| compound | symmetry | case | method | remark | result | observed |
|---|---|---|---|---|---|---|
| IrPtSi | F-43m | - | DFT (r2SCAN) | - | lattice constant a 5.637 Å; density 15.40 g/cm³; mean distance to the nearest neighbour 2.441 Å; shortest distance between two atoms 2.441 Å | - |
| TiAl5 | Cmmm | neutral H in an interstitial position (H_{i}), 36-atom cell, Al-rich | AM05 | doubtful: it includes the strain energy of another functional's geometry | formation energy 0.39 eV | - |
| Ba3Ti2MnO9 | P-3m1 | neutral Ti vacancy (V_{Ti}), 30-atom cell | EV93 | doubtful: the moment doesn't fit the electron count, so bands are partly filled on this k-mesh | net spin moment of the cell 6.105 μB; largest spin moment on one atom 2.624 μB | - |
| PdNi3 | R-3m | (11-20) face, 3.9 Å film | DFT (LDA) | doubtful: it includes the strain energy of another functional's geometry | surface energy 2.87 J/m² | - |
| W2TiMoTe8 | P1 | Mo-site Bi (Bi_{Mo}), 1 in 4 | hybrid DFT (HSE06) | - | density of states within about 0.4 eV of the Fermi level 0.311 states/eV per atom | - |
| CsRbOsO4 | I-4 | Rb-site Ba (Ba_{Rb}), 1 in 4 | DFT (LDA) | - | net spin moment of the cell 0.930 μB; largest spin moment on one atom 0.128 μB | - |
| Ca2Ag5Zn5 | Pmmm | neutral Ca-on-Ag antisite defect (Ca_{Ag}) (next to 5 Ag, 3 Ca and 4 Zn), 24-atom cell, from the pure elements | DFT (r2SCAN) | - | formation energy 0.86 eV | - |
| Fr2NaAsBr6 | Fm-3m | - | DFT (PBEsol) | - | bulk modulus 18 GPa | - |
| ordered W0.5Mo0.5S0.5Se1.5 | P2_1/m | 2D sheet, 2 layers | optB86b-vdW | - | calculated band gap 1.25 eV | - |
| ordered Ga0.2Al0.8P0.2As0.8 | Imm2 | (100) face, 8.0 Å film | r²SCAN+D4 | doubtful: it includes the strain energy of another functional's geometry | surface energy 0.97 J/m² | - |
| SrCo2Ga5 | Immm | (100) face, 7.9 Å film | MACE-MPA-0 (machine-learned potential) | - | surface energy 0.99 J/m² | - |
| rock-salt SrS | Fm-3m | - | MACE-MPA-0 (machine-learned potential) | - | volume 27.8 Å³ per atom | volume 27.14 Å³/atom (diffraction) |